Calculated properties

Within WC, Ni3Ag2CuSn2 (Pm) (remark: doubtful: it includes the strain energy of another functional's geometry) is found to have a ΔEf of 0.1 eV/atom.
Within PBEsol, Mn2CuIn (F-43m) is found to have a density of electronic states g(E) within roughly 0.2 eV on either side of the Fermi level of 0.598 states/eV per atom, an avg. Fermi velocity vF of 2.895 10⁵ m/s, a spin polarization P close to the Fermi level of -19.28 % and a max. atomic spin moment ms of 3.234 μ_B.
Within SevenNet-l3i5 (machine-learned potential), HfTiNi (Pnma) is found to have a K0 of 144 GPa.
Within r²SCAN, K3Na2AuO2Te (P-4m2) ((001) plane strained biaxially by +1%) is found to have an average volume per atom of 27 Å3/atom.
Within PET-MAD-S 1.6+D3(BJ) (machine-learned potential), Si2C3 (C2/m) ([100] axis strained uniaxially by -1%) is found to have an average volume per atom of 10 Å3/atom.
Within mTASK, ordered W0.5Mo0.5O3 (R3m) is found to have an electron effective mass of 0.86 m_e.
Experimentally, unstrained KPrS2 (R-3m) has a volume of 27.77 Å³/atom (302 K, diffraction). KPrS2 (R-3m) ((0001) plane strained biaxially by -0.8%) was studied in SevenNet-l3i5 (machine-learned potential), where its average volume per atom equals 28 Å3/atom.
K2LaNb5O15 (P4/mbm) was studied in PBEsol, where its lowest optical phonon frequency at Γ (imaginary shown as negative) equals -182.6 cm⁻¹, its ε∞ (isotropic average) equals 5.995, its directionally averaged long-wavelength refractive index equals 2.449 and its signed birefringence (nε − nω) equals 0.065.
Ta4V6GeSi (P-3m1) (+2% biaxial strain in the (0001) plane, other dimensions held) was studied in PET-OMAD-S (machine-learned potential), where its strain energy Es equals 13.89 meV/atom and its average of the two in-plane principal stresses (tension taken as positive) equals 7.327 GPa.
Ca3Cr2O7 (I4/mmm) was studied in r2SCAN+rVV10 (remark: not the ground state), where its magnetic moment per atom equals 0.3 μB per atom.
Within r²SCAN, LuCu2Si (Cmcm) is found to have an average volume per atom of 15 Å3/atom.
PuPd3C (Pm-3m) was studied in PET-OMat-S (machine-learned potential) (remark: without LO-TO splitting), where its highest Γ-point phonon frequency equals 317 cm⁻¹.